CsNaSn2Cl6 (R3)
functional: B3PW91
calculated Eg^dir: 4.405 eV

HgCN2 (P2_1/c)
functional: DD-RSH-CAM
calculated Eg^dir: 4.229 eV

RhAlLi2O4 (P2/m)
functional: revM11
calculated Eg^dir: 9.933 eV

GaCuSeTe (Cc)
functional: GW (G0W0 from PBE)
calculated Eg^dir: 0.845 eV
lab value: GaCuSeTe (I-42d): band gap 1.4 eV (film, optical transmittance and reflectance)

BeRbK3As2 (R3m), on the lattice of K3RbBeP2
functional: r2SCAN0
calculated Eg^dir: 2.667 eV

ZrHfS4 (C2/c)
functional: DD-RSH-CAM
calculated Eg^dir: 2.060 eV

AuKRbAs (P2_1/m)
functional: DSH
calculated Eg^dir: 2.048 eV

CdMgS2 (R-3m)
functional: DFT (PBEsol)
calculated Eg^dir: 1.603 eV

wurtzite ZnO (P63mc), +1.2% biaxial strain in the (10-10) plane
functional: DD-r2SCANH
calculated Eg^dir: 3.231 eV
lab value: unstrained ZnO (wurtzite, P63mc): band gap 3.37 eV

PbSr3O4 (Amm2), +4.5% biaxial strain in the (100) plane
functional: HSE06 hybrid DFT
calculated Eg^dir: 2.857 eV

Ga2Na2S2TeSe (Pm), on the lattice of In2Ga2S2TeSe
functional: PBEsol0
calculated Eg^dir: 2.406 eV

cubic Rb2TeBr6, on the lattice of Cs2TeBr6
functional: r2SCAN meta-GGA
calculated Eg^dir: 2.486 eV

Hg4MgSSeTe3 (Cm)
functional: HSE06 hybrid DFT
calculated Eg^dir: 0.247 eV

AlGaN2 (Pmn2_1), -3% biaxial strain in the (001) plane
functional: DD-RSH-CAM
calculated Eg^dir: 5.046 eV

Au3TaS4 (P-43m)
functional: HSE06 hybrid DFT
calculated Eg^dir: 2.158 eV

RbLi2ScSb2 (P-3m1)
functional: HSE06 hybrid DFT
calculated Eg^dir: 1.130 eV

ZrF4 (Fdd2)
functional: r2SCAN0
calculated Eg^dir: 9.650 eV

Zn2VN3 (Cmc21)
functional: BLYP
calculated Eg^dir: 1.457 eV
lab value: Zn2VN3 (alloy, P63mc): band gap 2.15 eV (film, optical transmittance edge)

Be2Si2BiSb3 (C2)
functional: DFT (PBEsol)
calculated Eg^dir: 0.650 eV

Al3GaN4 (C2/m), -1% biaxial strain in the (001) plane
functional: M08-SO
calculated Eg^dir: 8.489 eV
lab value: Al0.75Ga0.25N (alloy, wurtzite, P63mc): band gap 5.25 eV (film, 300 K, deep-UV photoluminescence)

GaBP2 (P3m1), +2% uniaxial strain along [1-100], other dimensions held
functional: MS-PBEl
remark: doubtful: the cells may differ in a second way, such as a distortion that only some of them made, so their differences needn't come from the stated change
calculated Eg^dir: 1.294 eV

BaV2PdO8 (P-3), +2% biaxial strain in the (11-20) plane, other dimensions held
functional: DD-RSH-CAM
calculated Eg^dir: 4.586 eV

LiVN2 (I-42d)
functional: DSH
calculated Eg^dir: 2.952 eV

SrBaFr2F6 (Fm-3m)
functional: DFT-LDA
calculated Eg^dir: 5.225 eV

hcp Ar (P6_3/mmc), at 4 GPa
functional: PBE0-1/3
calculated Eg^dir: 12.42 eV
lab value: Ar (fcc, Fm-3m) at ambient pressure: band gap 14.15 eV

Sn2GeSi5 (P-42m)
functional: DFT (PBEsol)
remark: doubtful: the gap is so narrow that the bands may be crossed or inverted
calculated Eg^dir: 0.247 eV

Na2ClBr (P4/mmm)
functional: DFT (PBEsol)
calculated Eg^dir: 4.469 eV

AlLuIn2S6 (R3)
functional: DFT (PBEsol)
calculated Eg^dir: 1.627 eV

TiPtSi (F-43m), at 4 GPa
functional: HSE06 hybrid DFT
calculated Eg^dir: 2.687 eV

NaK3Cs2H4F2 (C2), +0.5% biaxial strain in the (001) plane
functional: DD-PBE0
calculated Eg^dir: 6.179 eV

Li3SbS4 (P-43m), +0.5% biaxial strain in the (001) plane
functional: HISS
calculated Eg^dir: 2.966 eV

4H-ZnS, +6.75% shear strain between [1-100] and [11-20]
functional: vdW-DF3-opt1
calculated Eg^dir: 1.859 eV
lab value: unstrained ZnS (4H, P63mc): band gap 3.85 eV